We ran PBEsol on HfS2 (Fd-3m) and found that its volume is 22.2 Å³/atom.

When Ca$_4$As$_2$HI (R$\bar{3}$m) is calculated with r2SCAN, the volume is 26.7 Å³/atom.

We ran PET-OMAD-S (machine-learned potential) on stannite Cu$_2$HgSiTe$_4$ and found that its volume is 27.5 Å³/atom.

When delafossite CuGaO$_2$ is calculated with PET-OMat-S+D3(BJ) (machine-learned potential), the volume is 11.1 Å³/atom. Experimentally, it has a volume of 11.32 Å³/atom (diffraction).

When ordered Sn$_{0.3}$Si$_{0.7}$ (I$\bar{4}$m2) (uniaxial strain ε = +3% along [110]) is calculated with SevenNet-l3i5 (machine-learned potential), the volume is 24.7 Å³/atom.

When Rh$_4$Cu (I4/m) is calculated with r2SCAN+D3(BJ), the volume is 13.2 Å³/atom.

When IrPO$_4$ (I4$_1$md) is calculated with r2SCAN, the volume is 9.5 Å³/atom.

When AgCuCdSnSe$_3$S (P1) is calculated with PET-OMat-S (machine-learned potential), the volume is 26.1 Å³/atom.

When CuRh$_3$ (P4/mmm) is calculated with PBEsol, the volume is 13.0 Å³/atom.

We ran r2SCAN on Mg$_5$HgO$_6$ (C2/m) and found that its volume is 10.3 Å³/atom.

When ZrSiC$_2$ (P3m1) (at 7.5 GPa) is calculated with r2SCAN, the volume is 12.8 Å³/atom.

When NiPdZn$_5$ (P4/mmm) is calculated with PBEsol, the volume is 14.0 Å³/atom.